DFT results

Crystal, Symmetry, System, Method, Remark, Computed direct band gap [eV], measured
TlHgCl3, Pnma, on the r2SCAN+rVV10 structure, HSE06 with spin-orbit coupling, -, 3.42, "band gap = 2.74 eV (single crystal, 292 K, optical absorption edge)"
TeI4, I41/amd, -, HSE06+D3, -, 2.23, -
Na2ZnSn2S6, Fdd2, -, HSE06 hybrid DFT, -, 2.87, band gap = 2.71 eV (orthorhombic)
Ba3MgTa2O9, P-3m1, -, rev-vdW-DF2, -, 3.53, -
L21 Ru2TiSn, -, -, r2SCAN meta-GGA, -, 0.23, -
LiZnN, F-43m, -, r2SCANh, -, 1.78, band gap = 1.91 eV (at an unstated temperature)
orpiment (As2S3), P21/c, -, LAK, -, 2.72, "As2S3 (phase not stated): smallest direct gap = 2.9 eV (single crystal, 10 K, strong direct-transition edge, optical absorption)"
MgCr2O4, Fd-3m, -, rVV10, -, 1.81, MgCr2O4 (Fd-3m): band gap = 3.1 eV (nanostructure)
Ba3Zr2S7, P4_2/mnm, -, rVV10, -, 1.00, "band gap = 1.28 eV (single crystal, 295 K, photoluminescence peak)"
beta-AgI, -, geometry: r2SCAN-rVV10, r2SCANh, -, 2.51, "band gap = 2.8 eV (wurtzite, 300 K)"
BaAg2SnS4, I222, -, HSE06 hybrid DFT, -, 2.12, -
CaZn2P2, P-3m1, -, MS2, -, 1.35, -
KAg2SbS4, I-42m, -, r2SCAN0, -, 3.41, -
Cs2ZnGe3Se8, P2_12_12_1, -, SCAN, -, 1.68, band gap = 2.31 eV (orthorhombic)
SrSeO4, P21/c, -, B3LYP, -, 6.03, -
Re4Si7, Cm, at the r²SCAN equilibrium geometry, HLE17, -, 0.43, "ReSi1.75 (alloy, triclinic, P1): smallest direct gap = 0.36 eV (298 K, optical measurements)"
KInS2, C2/c, on the r2SCAN+rVV10 structure, DD-RSH-CAM with spin-orbit coupling, -, 4.18, -
chalcopyrite AgAlSe2, -, at the r²SCAN equilibrium geometry, B3LYP, -, 2.62, band gap = 2.55 eV
antifluorite Mg2Ge, Fm-3m, -, r2SCANh, -, 2.08, "smallest direct gap = 1.6 eV (fluorite, Γ15 to Γ1 transition, from optical spectra)"
Cs2Cd3Te4, Ibam, -, RPBE, -, 1.66, "band gap = 2.45 eV (single crystal, direct, undoped)"
pyrochlore La2Hf2O7, Fd-3m, -, PBE0, -, 6.69, -
alpha-Mg3Sb2, -, geometry: r2SCAN-rVV10, evGW0, -, 2.14, -
skutterudite CeRu4P12, -, -, rVV10, -, 0.17, "band gap = 0.09 eV (filled skutterudite, resistivity)"
CsSc(SeO3)2, Pnma, -, RPBE, it relaxed far from the starting structure, 4.11, "optical gap = 5.2 eV (298 K, UV-vis diffuse reflectance)"
B1 NaI, -, -, HSE06 hybrid DFT, -, 4.65, band gap = 5.9 eV (at an uncertain temperature)
scheelite-type CaMoO4, -, at the r²SCAN equilibrium geometry, DD-RSH-CAM with spin-orbit coupling, -, 6.42, "band gap = 3.79 eV (tetragonal scheelite, powder, UV-vis diffuse reflectance)"
ZnAl2O4 spinel, Fd-3m, at the r²SCAN equilibrium geometry, LC-ωPBE, -, 11.64, -
CsYTe3O8, R-3, on the r2SCAN structure, HSE06 hybrid DFT, -, 4.73, -
B2 CsBr, -, -, r2SCAN meta-GGA, -, 5.16, "band gap = 7.3 eV (CsCl type, mostly low-temperature values)"
Bi4Ge3O12, I-43d, -, r2SCANh, -, 5.00, "band gap = 4.1 eV (eulytite, 298 K, approximate)"
TbVO4, I41/amd, -, HSEsol, 4f levels left out, 4.58, -
defect chalcopyrite ZnGa2S4, I-4, -, HSE06+D3, -, 3.69, -